Calculated properties

Task: estimate the r2SCAN meta-GGA result for Br in an interstitial position ($\mathrm{Br_{i}}$) in BiIn$_2$Te$_3$ (Immm, orthorhombic).
Answer: volume change on inserting one Br atom 77.7 Å3 and M$_{tot}$(host cell + one Br atom) − M$_{tot}$(host cell) 0.00 Bohr magnetons

Q: What does r2SCAN meta-GGA give for the (210) surface of CaGd2BeO5 (Pna21)?
A: The surface energy σ is 1.39 J m⁻².

Q: What does r2SCAN+rVV10, without spin-orbit coupling, over all directions give for MgCN2 (R-3m)?
A: The average electron effective mass is 0.95 m_e.

Q: What does HSE06+D3 give for MoSeS (molybdenum sulfide selenide) (P$\bar{3}$m1, trigonal)?
A: The calculated direct gap E$_g$^dir is 2.17 eV, the calculated fundamental gap including spin–orbit effects is 1.01 eV, the crystal density is 6.41 g/cm3 and the decomposition energy (negative if stable) is 20 meV per atom.
Measurements on MoSeS (P3m1) find an optical gap of 1.68 eV (film, 1 layer, photoluminescence).

Task: estimate the r2SCAN meta-GGA result for Sc$_4$C$_2$Se (Cmcm, orthorhombic).
Answer: maximum local moment m$_{max}$ 0.15 Bohr magnetons, magnetisation μ$_{0M}$ 0.00 T and unsigned degree of spin polarisation at E$_F$ 0.00 %

Q: What does GGA-PBEsol give for Hf$_{15}$RuGe$_{16}$ (Cm, monoclinic)?
A: The shear modulus G is 62 GPa and the elastic modulus is 162 GPa.

Task: estimate the r2SCAN meta-GGA result for an ordered Cd$_{0.875}$Zn$_{0.125}$Te(331) slab (F$\bar{4}$3m, cubic).
Answer: surface energy σ 0.36 J m⁻²

Q: What does r2SCAN+U give for a neutral O vacancy defect ($\mathrm{Vac_{O}}$) in Co$_2$As$_2$O$_7$ (cobalt pyroarsenate) (P2$_1$/c, monoclinic)?
A: The vacancy-induced change in total magnetic moment is 0.00 Bohr magnetons.

Q: What does r2SCAN+U give for Sr3MoO6 (R-3)?
A: The formation energy from the elements is -2.82 eV/atom.

Q: What does r2SCAN with the RPA's correction give for Mn$_2$RuSi (I$\bar{4}$m2, tetragonal)?
A: The average vacancy-set energy with RPA correction is 1.53 eV.

Task: estimate the r2SCAN meta-GGA result for a Ti$_2$NbMo$_2$(11$\bar{2}$6) slab (R$\bar{3}$m, rhombohedral).
Answer: work function Φ 3.77 eV

Q: What does r2SCAN+rVV10 give for Bi7VSb24Se48 (Cm)?
A: The crystal density is 6.04 g/cm3, the decomposition energy (negative if stable) is 37 meV per atom and the cohesive energy (E$_{coh}$) is 3.05 eV/atom.

Task: estimate the HSE06 hybrid DFT result for BiSc6Se4 (Cmcm).
Answer: calculated band gap E$_g$ 0.00 eV

Q: What does r2SCANh give for SrMg28CdZn2O32 (I4/mmm)?
A: The calculated band gap E$_g$ is 4.72 eV.

Task: estimate the r2SCAN meta-GGA result for a CrB-type YGe(111) slab.
Answer: ΔE$_{ads}$ of undissociated N$_2$ at the r²SCAN level -0.41 eV

Task: estimate the r2SCAN meta-GGA result for the (100) surface of Sr7Pb3N2 (Cmmm).
Answer: work function Φ 2.73 eV

Task: estimate the r2SCAN+rVV10 result for K3Zn2F7 (I4/mmm).
Answer: shear modulus G 29 GPa and elastic modulus 76 GPa

Q: What does r2SCAN meta-GGA give for NdZnGe (P6$_3$/mmc, hexagonal)?
A: The crystal density is 7.18 g/cm3, the decomposition energy (negative if stable) is -85 meV per atom and the DOS at the Fermi level is 0.30 per eV per atom.

Q: What does r2SCAN+rVV10 give for Ag2HgSnS4 (Pmn21)?
A: The total magnetic moment per atom is 0.00 μB/atom.

Q: What does r2SCAN+rVV10 give for F in an interstitial position ($\mathrm{F_{i}}$) in BiIn$_3$Te$_4$ (I4/mmm, tetragonal)?
A: The single-atom fluorine binding energy in the host is 2.54 eV, the volume change on inserting one F atom is 7.3 Å3 and the M$_{tot}$(host cell + one F atom) − M$_{tot}$(host cell) is 0.00 Bohr magnetons.

Task: estimate the r2SCAN meta-GGA result for tetragonal strontium stannate.
Answer: elongation of the equilibrium morphology 1.054, flatness of the Wulff construction 1, weighted surface energy of the Wulff shape 1.40 J m⁻², formation energy ΔE$_f$ for a 5 nm crystallite -2.330 eV/atom and sphericity of the Wulff shape 0.95

Q: What does TDDFT on the F centre (PBE0, in an embedded cluster) give for ordered Sr$_{0.25}$Ca$_{0.75}$O (Pm$\bar{3}$m, cubic)?
A: The mean F-band absorption energy E$_{abs}$ from time-dependent DFT is 3.65 eV, the photon energy hν of the lowest F-centre band component (TDDFT) is 3.65 eV and the F-band splitting from TDDFT is 0.00 eV.

Task: estimate the r2SCAN meta-GGA result for a MnGa$_2$(212) slab (P$\bar{1}$, triclinic).
Answer: work function Φ 4.23 eV

Task: estimate the r2SCAN meta-GGA result for the (101) surface of ZrPd2Al5 (I4/mmm).
Answer: work function Φ 4.59 eV

Q: What does a search for surface states (r2SCAN) give for AgZnInTe$_3$ (C222$_1$, orthorhombic) (remark: may differ on a face or cut of like energy)?
A: The calculated total extent of surface states into the band gap is 0.00 eV, the calculated extent of occupied surface states into the band gap is 0.00 eV and the calculated extension of empty surface states into the gap from the conduction band edge is 0.00 eV.

Task: estimate the r2SCAN meta-GGA result for FeAlGe (I4mm, tetragonal).
Answer: surface energy γ of the lowest-energy face in its most stable termination 0.96 J m⁻² and work function ϕ of the energetically favoured termination of the easiest-to-form crystal face 4.26 eV

Q: What does RPBE give for a Ni$_3$IrGe$_2$(102) slab (Pmc2$_1$, orthorhombic)?
A: The CO adsorption energy (RPBE) is -1.97 eV.

Q: What does r2SCAN meta-GGA give for Sr$_2$NbO$_4$ (I4/mmm, tetragonal)?
A: The bulk modulus K is 141 GPa.

Q: What does B3LYP give for Y$_4$ScIn$_3$(AsO$_4$)$_8$ (I$\bar{4}$2m, tetragonal)?
A: The calculated fundamental gap including spin–orbit effects is 4.77 eV, the crystal density is 4.99 g/cm3 and the decomposition energy (negative if stable) is 36 meV per atom.

Task: estimate the r2SCAN meta-GGA result for HoNiGe3 (Cmmm).
Answer: atomic volume 17.6 Å³ per atom

Q: What does RPBE give for a FeCo$_4$Al$_3$(111) slab (P4/mmm, tetragonal)?
A: The work function Φ is 4.43 eV.

Q: What does r2SCAN meta-GGA give for a CrSi2-type HfSn$_2$(11$\bar{2}$1) slab?
A: The ΔE$_{ads}$ of undissociated H$_2$O at the r²SCAN level is -1.05 eV.